DFT results

Calculations on Sb₂S₂Te (#139) (at 1 GPa) with PBE+D3 yield a volume of 26 Å³ per atom.
Calculations on NaZnAs (#129) with PBE+D3(BJ) yield a calculated band gap of 0.6 eV.
Measurements on Ni0.5Pt0.5 (alloy, Fm-3m) find an ordered moment of 0.28 μB (for Ni, magnetic diffuse neutron scattering). Calculations on CuAu-type NiPt with DFT (PBEsol) yield a density of states within about 0.2 eV of the Fermi level of 1.470 states/eV per atom, a mean Fermi velocity of 3.172 10⁵ m/s, a spin polarisation near the Fermi level of -46.72 % and a largest spin moment on one atom of 0.713 μB.
Experiment gives CdO (Fm-3m) a volume of 12.95 Å³/atom (diffraction). With CHGNet 0.3.0 (machine-learned potential), we obtain for CdO (P42/mnm) a volume of 18 Å³ per atom.
With DFT (PBEsol), we obtain for Sr₃Co₂O₅Br₂ (#139) a volume of 16 Å³ per atom.
Measurements on BN (F-43m) find a volume of 5.91 Å³/atom (diffraction). With DFT (PBE), we obtain for w-BN (#186) a volume of 6 Å³ per atom.
Calculations on Cd2SSe (P3m1) (+0.5% uniaxial strain along [11-20]) with Stillinger-Weber (force field) yield a volume of 26 Å³ per atom.
As measured, unstrained LaAlO3 (R-3c) has a band gap of 5.6 eV (single crystal, optical measurement). Calculations on cubic LaAlO₃ (#221) (+2.4% biaxial strain in the (111) plane, other dimensions held) with DFT (PBE) yield a calculated smallest direct gap of 3.485 eV.